Simulation summary

Within HSE06 hybrid DFT, Fe14AlSi in Cmmm (remark: doubtful) is found to have a formation energy of -0.1 eV/atom. Cs2PdO2 in Immm (constrained to the Rb2PdO2 lattice) was studied in LMBJ, where its electron effective mass equals 1.08 m_e. Within HSEsol, Ca2SnO4 (calcium orthostannate) in Pbam (biaxially strained by +3% in the (010) plane) is found to have a theoretical band gap of 4.0 eV. In experiments on unstrained Ca2SnO4 (Pbam), the band gap is 5.05 eV. Within AM05, AgSO4 (silver(II) sulfate) in I-4 is found to have a lowest optical phonon at the zone centre (negative if imaginary) of -26.18 cm⁻¹. Within r2SCAN meta-GGA, Pb4Sn3Se2Te5 in R3m (biaxially strained by -2.25% in the (0001) plane) is found to have a theoretical band gap of 0.2 eV. Within r2SCAN meta-GGA, PbMnWO6 in P312 (++−− spin pattern) is found to have a theoretical band gap of 1.4 eV. Ag2MgGeSe2Te2 in P1 was studied in DFT (PBEsol), where its density equals 5.319 g/cm³, its mean distance to the nearest neighbour equals 2.534 Å, its lattice constant a equals 7.390 Å, its lattice constant b equals 7.497 Å, its lattice constant c equals 8.651 Å and its mean distance from the Mg site to its 3 nearest neighbours equals 2.651 Å. Within HSE06 hybrid DFT, Nb2Co3Cu in R-3m is found to have a density of states within about 0.2 eV of the Fermi level of 0.551 states/eV per atom, a shear modulus (Hill average) of 108.1 GPa, a Young's modulus (Hill average) of 279.7 GPa, an elastic constant C11 of 376.5 GPa, an elastic constant C12 of 121.4 GPa and an elastic constant C13 of 159.9 GPa. Within r2SCAN meta-GGA, CeSn in Pm-3m is found to have a density of states within about 0.2 eV of the Fermi level of 2.453 states/eV per atom, a mean Fermi velocity of 1.937 10⁵ m/s, a spin polarisation near the Fermi level of 70.51 % and a largest spin moment on one atom of 1.088 μB. Mg2ZnSnSe4 in Pmm2 was studied in HSE06 hybrid DFT, where its density of states within about 0.2 eV of the Fermi level equals 0.089 states/eV per atom. Pt3CuNi4 in Pmm2 was studied in DFT (PBEsol), where its volume equals 12 Å³/atom. Within optPBE-vdW, MnFePt2Ni4 in Pmm2 is found to have a magnetic moment of 1.2 μB/atom. BaSrFe4O8 in P-31m was studied in HSE06 hybrid DFT (remark: not the ground state), where its largest spin moment on one atom equals 4.147 μB. Within DFT (PBEsol), Ag2CuPO4 in P1 (under uniaxial strain of -1.6% in the [001] direction) is found to have a hole mass (harmonic mean over directions) of 2.287 m_e, an energy relative to the unstrained cell of 0.786 meV/atom and a uniaxial stress, positive in tension of -1.074 GPa. Within r2SCAN meta-GGA, ordered NaIn0.5Al0.5Te2 in I-4 is found to have an elastic constant C13 of 20.93 GPa, an elastic constant C33 of 19.98 GPa, an elastic constant C44 of 12.21 GPa, a Poisson's ratio (Hill average) of 0.358, a longitudinal speed of sound in a polycrystal of 2.820 km/s and a transverse speed of sound in a polycrystal of 1.327 km/s. Within optB86b-vdW, Hf5Ga3 in P63/mcm (biaxially strained by +1.6% in the (0001) plane) is found to have a volume of 20 Å³/atom. In the lab, unstrained Hf5Ga3 (P63/mcm) shows a volume of 19.48 Å³/atom (diffraction). Within PET-MAD-S 1.6 (machine-learned potential), Mg2Sc2Nb in I4/mmm is found to have a shear modulus (Hill average) of 25.39 GPa, a Young's modulus (Hill average) of 65.84 GPa, an elastic constant C11 of 117.1 GPa, an elastic constant C12 of 10.37 GPa, an elastic constant C13 of 38.58 GPa and an elastic constant C33 of 77.52 GPa. BeHg2ZnTe4 in R3m was studied in evGW0@r²SCAN, where its theoretical band gap equals 1.2 eV. TiNi2Si6 in Immm was studied in DFT (PBEsol), where its density of states within about 0.2 eV of the Fermi level equals 0.432 states/eV per atom. Within rVV10, C7H4I2Se in P21/m is found to have a formation energy of 0.1 eV/atom. Within r2SCAN meta-GGA, Ti5VC2 in Pm is found to have a density of states within about 0.2 eV of the Fermi level of 0.722 states/eV per atom. Ti3V2N4 in C2/m (at 12 GPa) was studied in SOGGA, where its theoretical band gap equals 0.0 eV. Within GAM, Sc3Cu4 in I4/mmm (biaxially strained by +1.6% in the (001) plane) is found to have a density of states within about 0.2 eV of the Fermi level of 0.833 states/eV per atom, a spin polarisation near the Fermi level of 15.19 % and a largest spin moment on one atom of 0.159 μB. CrIr in P4/mmm (constrained to the VIr lattice) was studied in r2SCAN meta-GGA, where its elastic constant C44 equals 161.1 GPa and its largest spin moment on one atom equals 2.645 μB. Within DFT (PBEsol), Be12V in I4/mmm is found to have a volume of 8 Å³/atom. Sr3Ni in P6322 was studied in r²SCAN+rVV10 (remark: doubtful: the average over energy may be far from the value at the Fermi level itself, and can even change the other way), where its density of states within about 0.2 eV of the Fermi level equals 0.543 states/eV per atom. Within r²SCAN+rVV10, ordered BaCd0.5Zn0.5OS in P3m1 is found to have a lattice constant a of 4.118 Å, a lattice constant c of 12.18 Å, a density of 5.092 g/cm³ and a mean distance to the nearest neighbour of 2.261 Å. Within rev-vdW-DF2, ordered GeS0.4Se0.8Te0.8 in P3m1 is found to have a formation energy of -0.1 eV/atom. ordered Hf0.75Ti0.25S2 in R-3m was studied in r²SCAN+D3(BJ), where its theoretical smallest direct gap equals 0.874 eV. Within GFN1-xTB (tight binding), W3Se3S2Te in Cm (shear strain of +2.25% between the [100] and [010] directions) (remark: doubtful: it relaxed to a cell whose proportions differ from the given one's by over 8%) is found to have an electron effective mass of 0.52 m_e. Within r2SCAN meta-GGA, Pt4Ni5 in I4/mmm (biaxially strained by -0.8% in the (001) plane) is found to have a density of states within about 0.2 eV of the Fermi level of 1.166 states/eV per atom, a spin polarisation near the Fermi level of -71.62 % and a largest spin moment on one atom of 0.919 μB. Sc4ZrN5 in I4/m was studied in PET-MAD-S 1.6 (machine-learned potential), where its volume equals 11 Å³/atom.